Computed values

With PBEsol, we obtain for A15 V₃Ge (space group Pm3̄n, cubic) a density of states within about 0.2 eV of the Fermi level of 1.468 states/eV per atom. Calculations on Mg₂CdZnTe₄ (space group Cm, monoclinic) with PET-OMAD-S (machine-learned potential) yield a shear modulus (Hill average) of 13.66 GPa, a Young's modulus (Hill average) of 36.63 GPa, a highest zone-centre vibration of the computed cell of 270.1 cm⁻¹ and an energy relative to the Pm order with 46% unlike pairs of -0.066 meV/atom. With PET-OMAD-S (machine-learned potential), we obtain for ZrSe₂ (space group P2₁/c, monoclinic) a shear modulus (Hill average) of 34.40 GPa, a Young's modulus (Hill average) of 85.82 GPa, a Poisson's ratio (Hill average) of 0.247, a longitudinal speed of sound in a polycrystal of 4.082 km/s, a transverse speed of sound in a polycrystal of 2.365 km/s and an elastic Debye temperature of 277.1 K. Calculations on PbZnSSe (space group Pmm2, orthorhombic) with PBE yield a volume of 26.6 Å³/atom. With PBE+D3(BJ), we obtain for mitrofanovite Pt₃Te₄ (-0.8% biaxial strain parallel to (0001)) a lattice constant a of 3.973 Å, a lattice constant c of 35.18 Å, a density of 11.35 g/cm³, a mean distance to the nearest neighbour of 2.642 Å, a shortest distance from Te to its first shell of neighbours of 2.609 Å and a longest distance from Te to its first shell of neighbours of 2.687 Å. Measurements on unstrained Pt3Te4 (R-3m) find a = 3.988, c = 35.39 Å (diffraction). With PBE0@PBE, we obtain for AlB₃N₄ (space group Imm2, orthorhombic) (at 0.5 GPa) a computed smallest direct gap of 4.884 eV. With r2SCAN+D3(BJ), we obtain for GaAlAsSb (space group R3m, rhombohedral) a volume of 25.4 Å³/atom. Calculations on Pt2S2SeTe (space group Cm) (-3% uniaxial strain along [010]) with PBE+D3(BJ) yield a computed band gap of 0.00 eV.